Simulation summary

Ag1 Se1 Tl1 [#62] / HSE06 / computed band gap 1.2 eV
Ag1 Au1 Zr2 [#139] / SCAN+rVV10 / density of states within about 0.2 eV of the Fermi level 0.946 states/eV per atom / mean Fermi velocity 5.251 10⁵ m/s
Ga1 Pt6 Zn1 [#65] / PET-OMat-S (machine-learned potential) / energy of formation -0.3 eV/atom
2H-MoTe2 [P63/mmc], +2% uniaxial strain along [0001] / rVV10 / lowest optical phonon at the zone centre (negative if imaginary) 19.72 cm⁻¹ / mean lattice thermal conductivity at 300 K 14.29 W/(m K) / lattice thermal conductivity across the c axis at 300 K 20.68 W/(m K) / mean lattice thermal conductivity at 300 K with a single isotope of each element 15.10 W/(m K); vs measured: unstrained MoTe2 (P63/mmc): thermal conductivity 2.5 W/(m K) (single crystal, along c, 300 K, TDTR), thermal conductivity 19 W/(m K) (single crystal, in the basal plane, 300 K, beam-offset TDTR)